SevenNet-l3i5 (machine-learned potential) predicts that TaSbS5 (I4mm, no. 107) has a softest optical mode frequency at q = 0 (negative if unstable) of -75.75 cm^-1.
PET-OMat-S (machine-learned potential) predicts that YV3O6 (R3) has a softest optical mode frequency at q = 0 (negative if unstable) of 159.5 cm^-1.
DFT-PBEsol predicts that NaSr2SiI (P4mm) (+2% uniaxial strain along [001], other dimensions held) has a softest optical mode frequency at q = 0 (negative if unstable) of 43.45 cm^-1.
DFT-PBEsol predicts that Ni2ZnGe (Fm-3m) (at 6 GPa) has a softest optical mode frequency at q = 0 (negative if unstable) of 165.8 cm^-1.
DFT-r2SCAN gives SrAuSi3 (strontium gold silicide) (I4mm, no. 107) (+1.5% biaxial strain in the (001) plane) a softest optical mode frequency at q = 0 (negative if unstable) of 102.3 cm^-1.
DFT-PBEsol gives MgCd2Te3 (P3m1) (-1% biaxial strain in the (0001) plane) a softest optical mode frequency at q = 0 (negative if unstable) of 26.84 cm^-1.
SevenNet-l3i5 (machine-learned potential) gives intermetallic NiMo (P4/mmm, no. 123) a softest optical mode frequency at q = 0 (negative if unstable) of 137.5 cm^-1.
PBE+D3(BJ) predicts that WS2 (tungsten sulfide) (P6_3/mmc, no. 194) has a softest optical mode frequency at q = 0 (negative if unstable) of 30.17 cm^-1, a relative permittivity εr (electronic contribution, averaged over directions) of 11.61 and a n∞ (orientational average) of 3.407. In experiments on WS2 (P63/mmc), the refractive index is 2.44 (layered, uniaxial, at 1550 nm, along c, spectroscopic ellipsometry). In experiments on WS2 (3R, R3m), the electronic permittivity is 6.8 (along c, from reflectance at 0.83 um, at liquid-nitrogen temperature).